DFT results

Experimentally, PbTe (Fm-3m) has an ionisation energy of 5 eV (sum of gap and electron affinity).
Q: What does HSE06 give for the (110) surface of PbTe (Fm-3m) (18.1 Å film)?
A: The E_vac − E_VBM is 4.91 eV.

Task: estimate the PBEsol result for the (010) surface of Cd4SSeTe2 (Cm) (11.0 Å film).
Answer: E_vac − E_VBM 5.43 eV

Task: estimate the HSE06 result for a (111)-oriented fluorite-type BaF2 surface (14.5 Å slab).
Answer: E_vac − E_VBM 8.74 eV

Q: What does revTPSS give for a (010)-oriented monoclinic ordered Hf0.5Zr0.5O2 surface (Pc) (15.7 Å slab)?
A: The E_vac − E_VBM is 7.25 eV.

Task: estimate the HSE06 result for a film, in (001) orientation, of F2Pb (≈8 Å thick, Pb → Sr substitution at the outermost Pb sites).
Answer: E_vac − E_VBM 7.31 eV

Q: What does LDA give for the (001) surface of cubic CsO4Cl (F-43m) (12.1 Å film)?
A: The E_vac − E_VBM is 7.27 eV.

Task: estimate the PBEsol result for the (010) surface of YSc2In2N5 (Immm) (7.0 Å film).
Answer: E_vac − E_VBM 3.99 eV

Q: What does PBE0@PBE give for a (010)-oriented monoclinic ordered In0.5Ga0.25Al0.25As0.75P0.25 surface (Cm) (6.2 Å slab)?
A: The E_vac − E_VBM is 5.85 eV.

Q: What does PBE give for a (100)-oriented orthorhombic BiSbSe3 surface (Pnma) (5.8 Å slab)?
A: The E_vac − E_VBM is 5.40 eV.

As measured, GaS (P63/mmc) has an ionisation energy of 6.5 eV.
Task: estimate the PBE+D3(BJ) result for a 2D sheet of beta-GaS (4L).
Answer: E_vac − E_VBM 5.69 eV

Task: estimate the r²SCAN result for a (11-20)-oriented hexagonal CaClF surface (P63/mmc) (5.9 Å slab).
Answer: E_vac − E_VBM 6.92 eV

Q: What does PBEsol give for a film, in (100) orientation, of CdGeSrTe4 (~13 Å thick, indexed on the ordered crystal's axes)?
A: The E_vac − E_VBM is 5.43 eV.

Q: What does HSE06@PBE give for a (010)-oriented orthorhombic ordered LiTa0.5Nb0.5O3 surface (Amm2) (9.8 Å slab)?
A: The E_vac − E_VBM is 8.77 eV.

Q: What does LDA give for a 2D sheet of rhombohedral BiS3Sb (R3m) (2L) (remark: doubtful)?
A: The E_vac − E_VBM is 6.06 eV.

As measured, ZnO (P63mc) has an ionisation energy of 7.3 eV (n-type, photoelectric emission).
Q: What does LDA give for the (110) surface of ZnO (F-43m) (4.9 Å film)?
A: The E_vac − E_VBM is 6.33 eV.

Q: What does LDA+SOC give for a film, in (110) orientation, of HgSe (with a thickness of about 9 Å)?
A: The E_vac − E_VBM is 5.47 eV.

Q: What does r²SCAN give for a (110)-oriented orthorhombic Cs2F3H3Pt surface (Fmm2) (6.2 Å slab)?
A: The E_vac − E_VBM is 5.69 eV.

Task: estimate the PBE+D3(BJ) result for a 2D sheet of monoclinic ordered Sn0.5Ge0.5S2 (P2/m) (2L).
Answer: E_vac − E_VBM 6.46 eV

Task: estimate the MS2 result for a 2D sheet of ordered GaSe0.625S0.375.
Answer: E_vac − E_VBM 6.15 eV

Task: estimate the HSE06@PBE result for a (100)-oriented tetragonal CdFSbSr surface (P4/nmm) (4.4 Å slab).
Answer: E_vac − E_VBM 3.89 eV

Task: estimate the HSE06@PBE result for a (010)-oriented monoclinic Al3N4Y surface (Cm) (6.6 Å slab).
Answer: E_vac − E_VBM 5.23 eV

Measurements on GeSe (orthorhombic layered, Pnma) find an ionisation energy of 5.48 eV (XPS).
Q: What does LDA give for a 2D sheet of alpha-GeSe (Pnma) (2L)?
A: The E_vac − E_VBM is 4.96 eV.

Q: What does PBEsol give for a (0001)-oriented alpha-Ga2O3 surface (9.0 Å slab)?
A: The E_vac − E_VBM is 6.98 eV.

Q: What does r²SCAN give for a (010)-oriented orthorhombic ordered Ga0.6Al0.4As0.8Sb0.2 surface (Imm2) (4.1 Å slab)?
A: The E_vac − E_VBM is 5.18 eV.